According to PBEsol, Cu3CoSc4 (P4/mmm, no. 123) (remark: doubtful) has a largest single-site spin moment (m_max) of 0.502 μ_B. According to HSE06, AlFeCu2O4 (P-3m1, no. 164) (biaxial ε∥ = +1%, (10-10) plane) has a largest single-site spin moment (m_max) of 1.028 μ_B. At the PBE0 level, CrTlO2Cl2 (Pmm2, no. 25) (in the ferromagnetic phase) shows a largest single-site spin moment (m_max) of 2.669 μ_B. At the PBEsol level, InU (P4/mmm, no. 123) (remark: doubtful) shows a largest single-site spin moment (m_max) of 1.424 μ_B. According to LDA, Mn3WO6 (R-3) (-1.5% uniaxial strain along [11-20]) (remark: not the ground state) has a largest single-site spin moment (m_max) of 4.257 μ_B. Measurements on unstrained Mn3WO6 (Ni3TeO6-type, R3) find an ordered moment of 4.4 μB (for Mn, 5 K, neutron powder diffraction). According to r2SCAN, Mn4MgSe2Te3 (I-4m2, no. 119) (antiferromagnetic order between adjacent (110) planes) has a largest single-site spin moment (m_max) of 4.351 μ_B and a total energy relative to the ferromagnetically initialized calculation of -102.8 meV per Mn atom. At the LDA (VWN)+U level, CrCuSrS3 (P2_1/m, no. 11) (↑↓↑↓ spin order) shows a largest single-site spin moment (m_max) of 2.914 μ_B and an energy relative to the ferromagnetically initialized state of 19.68 meV per Cr atom. According to r2SCAN, iron antimonate (I4_1md, no. 109) has a largest single-site spin moment (m_max) of 4.015 μ_B.